rigid-ion Morse (force field) gives GeO2 in Pa-3 (remark: without LO-TO splitting) a highest Γ-point phonon frequency of 916 cm-1. Experimentally, GeO2 (rutile-type, P42/mnm) has a highest zone-centre phonon of 873 cm⁻¹ (300 K, micro-Raman spectroscopy).
PBE predicts that GaYN₂ in No. 115 (at the lattice parameters of InGaN₂) has an average nearest-neighbour interatomic distance of 2.032 Å and an Y-site bond length averaged over the 4 nearest neighbours of 2.184 Å.
PBEsol predicts that B₄PN₃ in No. 215 has a low-frequency dielectric constant of 8.4.
PBE predicts that silver(I) phosphide (Ag₃P) in No. 194 has an average DOS within approximately ±0.2 eV of the Fermi level of 0.167 states/eV per atom.
PBE predicts that CaRbBr₂I in No. 51 (uniaxially strained by -2.4% along [001]) (remark: doubtful) has an orientationally averaged effective hole mass (harmonic average) of 1.129 m_e.
LDA predicts that SbNbS4 in Cmmm has a unit-cell parameter a of 8.516 Å, a lattice constant b of 8.554 Å, a c of 3.625 Å, a mass density of 4.313 g/cm^3 and an average nearest-neighbour interatomic distance of 2.446 Å.
PBE predicts that ordered In₁.₅Al₀.₅O₃ in No. 146 has a low-frequency dielectric constant of 13.8.
PBE gives NiCo₂Fe₃ in No. 65 (under biaxial strain of +2% in the (001) plane) a mean atomic volume of 11.5 A^3/atom.